DFT results

formula; space group; observed; functional; remark; V/N [A^3/atom]
tetragonal Os₂PO₅; I4₁/amd; -; DFT (PBEsol); -; 11.6
hexagonal ordered Hf₀.₅Zr₀.₅Re₂; P6₃mc; -; DFT (r2SCAN); -; 17.2
Hf2ZrFe; Cmc21; -; DFT (r2SCAN); doubtful; 19.3
hexagonal NiSn; P6₃/mmc; volume 18.18 Å³/atom (diffraction); DFT (PBEsol); -; 16.8
Co6Ga5Ge; Cmmm; -; PET-OMat-S (machine-learned potential); -; 12.0
orthorhombic GaLuO₃; Cmcm; -; MACE-MPA-0 (machine-learned potential); -; 10.6
tetragonal MnFe₃Ni₂; P4mm; -; DFT (r2SCAN); doubtful: it relaxed to a cell whose proportions differ from the given one's by over 8%; 12.0
monoclinic KFeAgF₆; C2; -; PET-OMat-S (machine-learned potential); -; 17.5
Ba3MoWO9; R3c; -; DFT (PBEsol); -; 14.5
Ti3Nb3Pt2; R32; -; MACE-MPA-0 (machine-learned potential); -; 16.7
Ga2SbP; Pmc21; -; BEEF-vdW; -; 25.4
melilite-type Sr₂CdGe₂OS₆; -; -; DFT (r2SCAN); -; 24.3
monoclinic CuAg₃Sb₄; Cm; -; PET-OMat-S (machine-learned potential); -; 22.6
monoclinic CoNiCu₅; C2/c; -; DFT (r2SCAN); doubtful; 11.3
triclinic Cu₂ZnGeS₂Te₂; P1; -; DFT (PBEsol); -; 22.0
monoclinic LiCdInSe₃; Cm; -; MACE-MPA-0 (machine-learned potential); -; 27.9